Pt2Cu3 (P63/mmc); PET-OMat-S (machine-learned potential) (remark: without LO-TO splitting); maximum zone-center phonon frequency (no LO-TO splitting) 205 cm^-1
MgF2 (Pa-3); LDA (remark: without LO-TO splitting); maximum zone-center phonon frequency (no LO-TO splitting) 483 cm^-1; vs expt.: MgF2 (P42/mnm): highest zone-centre phonon = 515 cm⁻¹ (polarized Raman scattering at room temperature)
TaWS4, sheet, -1.5% uniaxial strain in its plane, at right angles to a shortest lattice vector; MACE-MPA-0 (machine-learned potential) (remark: without LO-TO splitting); maximum zone-center phonon frequency (no LO-TO splitting) 385 cm^-1
ordered Ga0.75Al0.25As (Amm2, orthorhombic); r2SCAN (remark: without LO-TO splitting); maximum zone-center phonon frequency (no LO-TO splitting) 368 cm^-1
Al2Ru (Fm-3m); PBE (remark: without LO-TO splitting); maximum zone-center phonon frequency (no LO-TO splitting) 317 cm^-1
TiHf2NbSi4 (Pmmm, orthorhombic); PBEsol (remark: without LO-TO splitting); maximum zone-center phonon frequency (no LO-TO splitting) 370 cm^-1
GaAlNP (R3m, rhombohedral); PET-MAD-S 1.6 (machine-learned potential) (remark: without LO-TO splitting); maximum zone-center phonon frequency (no LO-TO splitting) 680 cm^-1
ordered Sn0.625Ge0.375O (Imm2, orthorhombic); rVV10 (remark: without LO-TO splitting); maximum zone-center phonon frequency (no LO-TO splitting) 517 cm^-1